According to GFN1-xTB (tight binding), Ag4FCl3 (P4/mmm) (-0.5% biaxial strain in the (110) plane) has a calculated band-gap energy of 1.67 eV. At the DFT-PBEsol level, SnSi2Ge3 (I-4m2) (+1.5% biaxial strain in the (001) plane, other dimensions held) shows an energy difference ΔE with respect to the unstrained lattice of 4.884 meV atom⁻¹ and a mean in-plane stress σ∥ (positive = tensile) of 2.272 GPa. According to GW (G₀W₀@PBE), tetragonal BaTiO3 (P4mm) (+1.6% uniaxial strain along [001]) has a calculated band-gap energy of 3.37 eV. When unstrained BaTiO3 (P4mm) is measured, the band gap is 3.1 eV (single crystal). At the PET-OMAD-S (machine-learned potential) level, ordered W0.25Mo0.75N (P2/m) (+2.4% biaxial strain in the (010) plane) shows a volume of 10.1 Å³ per atom. According to DFT-PBEsol, CuSn4As3 (P-6m2) has a calculated band-gap energy of 0.00 eV. According to DFT-PBEsol, La2Au4CdGe (R-3m) (+0.8% biaxial strain in the (10-10) plane) has a lattice parameter a of 4.756 Å, a lattice parameter c of 27.02 Å, a crystal density of 11.66 g cm⁻³, an average nearest-neighbor distance ⟨dNN⟩ of 2.909 Å, a shortest Au–X distance (X in the first shell) of 2.851 Å and a longest Au–neighbour distance in the first coordination sphere of 3.615 Å. According to DFT (LDA), Mg3P2 (magnesium phosphide) (Pn-3m) (+1.5% biaxial strain in the (111) plane, other dimensions held) has a calculated band-gap energy of 0.86 eV. Experiment gives unstrained Mg3P2 (Ia-3) a band gap of 1.6 eV (approximate value). According to SevenNet-0 (machine-learned potential), La2ZnGe3Si3 (Amm2) has a heat of formation of -0.39 eV/atom. At the PET-OMat-S (machine-learned potential) level, B3PAsSb (Cm) shows a heat of formation of 0.04 eV/atom. At the EAM (force field) level, PtPd (I4_1/amd) shows a volume of 14.7 Å³ per atom. According to DFT-PBE, 3C-silver has a polycrystalline Poisson's ratio ν (Hill average) of 0.364, a longitudinal wave velocity of the polycrystalline aggregate of 3.593 km s⁻¹, a shear sound speed (polycrystalline) of 1.661 km s⁻¹ and a θD from elastic constants of 213.1 K. In the lab, it shows a Poisson's ratio of 0.367 (293 K, isotropic aggregate), a longitudinal speed of sound of 3650 m/s (298 K), a transverse speed of sound of 1.61 km/s (isotropic) and a Debye temperature of 215 K (representative value). According to rev-vdW-DF2, FeNbSe4 (P-6m2) (+1.5% uniaxial strain along [11-20], other dimensions held) has an average nearest-neighbor distance ⟨dNN⟩ of 2.510 Å, a shortest Fe–X distance (X in the first shell) of 2.426 Å and a longest Fe–neighbour distance in the first coordination sphere of 2.434 Å. At the PET-OMat-S (machine-learned potential) level, ordered Si0.5Ge0.5 (Pmm2) (+1.6% biaxial strain in the (001) plane) (remark: without LO-TO splitting) shows a top zone-centre optical mode of 448 1/cm. Experiment gives Si0.5Ge0.5 (diamond-type random alloy, Fd-3m) a highest zone-centre phonon of 490 cm⁻¹ (film, 300 K, Raman scattering). According to MACE-MPA-0 (machine-learned potential), Hf2GeSiO8 (I-4m2) has a volume of 11.4 Å³ per atom. According to DFT-PBEsol, SrZrO3 (SZO) (Pnma) (-2% uniaxial strain along [010]) has a volume of 13.5 Å³ per atom. In experiments on unstrained SrZrO3 (Pnma), the volume is 13.79 Å³/atom (diffraction). According to DFT-PBEsol, ordered Sn0.125Si0.875 (Pmm2) (on the lattice of GeSi7) has a Voigt–Reuss–Hill shear modulus of 50.69 GPa, a Young's modulus (Voigt–Reuss–Hill average) of 131.2 GPa, a polycrystalline Poisson's ratio ν (Hill average) of 0.295, a longitudinal wave velocity of the polycrystalline aggregate of 7.357 km s⁻¹, a shear sound speed (polycrystalline) of 3.969 km s⁻¹ and a θD from elastic constants of 483.2 K. At the DFT-PBE level, Mg2GeCoO4 (R3m) shows a crystal density of 4.824 g cm⁻³, an average nearest-neighbor distance ⟨dNN⟩ of 2.157 Å, a lattice parameter a of 3.062 Å, a lattice parameter c of 31.06 Å and an average Co-site bond length (6 nearest neighbors) of 2.153 Å. According to DFT (LDA), beta-titanium has a volume of 15.8 Å³ per atom. As measured, Ti (Im-3m) has a volume of 17.68 Å³/atom (298 K, diffraction). At the rVV10 level, ZnIn2P2I2 (R3m) shows a crystal density of 4.668 g cm⁻³, an average nearest-neighbor distance ⟨dNN⟩ of 2.688 Å, a lattice parameter a of 4.166 Å, a lattice parameter c of 86.73 Å and an average I-site bond length (first coordination sphere) of 3.149 Å. At the PW91 level, rock-salt PbTe (Fm-3m) shows a heat of formation of -0.42 eV/atom. In experiments on it, the formation enthalpy is -69.1 kJ/mol. At the TPSS level, ScAgO3 (P6_3cm) (at 8 GPa) shows a volume of 11.9 Å³ per atom. According to SCAN, Tl2TaNbS5O (Pmmm) (at 3 GPa) has a calculated band-gap energy of 0.00 eV. At the DFT-PBEsol level, hexagonal zinc telluride (P6_3mc) shows a volume of 28.0 Å³ per atom. Experiment gives it a volume of 27.59 Å³/atom (diffraction). According to DFT-PBE, BaSrMg4Bi4 (P-3m1) (+2.4% uniaxial strain along [1-100]) has a volume of 34.3 Å³ per atom. According to SevenNet-0 (machine-learned potential), Ca2TlTaO6 (P4/mmm) has a heat of formation of -2.21 eV/atom. According to MACE-MPA-0 (machine-learned potential), corundum vanadium(III) oxide (-1.2% uniaxial strain along [0001]) (remark: doubtful: it relaxed to a cell whose proportions differ from the given one's by over 8%) has an energy difference ΔE with respect to the unstrained lattice of 0.719 meV atom⁻¹ and a σ_uniaxial (tensile > 0) of -1.783 GPa. According to DFT (r2SCAN), WAl5 (P6_322) has a heat of formation of -0.19 eV/atom. According to PET-OMat-S (machine-learned potential), Cd2BiAsS6 (P-31m) has an incompressibility of 41 GPa. According to DFT-PBE, TiNb3Ru6Al2 (P-3m1) (remark: doubtful: it includes the strain energy of another functional's geometry) has a heat of formation of -0.59 eV/atom. At the DFT (r2SCAN) level, Ag3SnP7 (P2_1/m) (+1% biaxial strain in the (001) plane) shows a harmonic average of the effective mass of holes over crystal directions of 0.592 m₀, an energy difference ΔE with respect to the unstrained lattice of 1.886 meV atom⁻¹ and a mean in-plane stress σ∥ (positive = tensile) of 1.529 GPa. According to DFT-PBEsol, Ti2NbVO8 (C2/m) (at 6 GPa) has a density of states within about 0.4 eV of the Fermi energy of 0.370 states/eV per atom, a spin polarization ratio near the Fermi energy of 71.62 % and a largest single-site spin moment (m_max) of 1.351 μB. At the PET-MAD-S 1.6 (machine-learned potential) level, LuYOsZn (F-43m) shows a heat of formation of -0.39 eV/atom.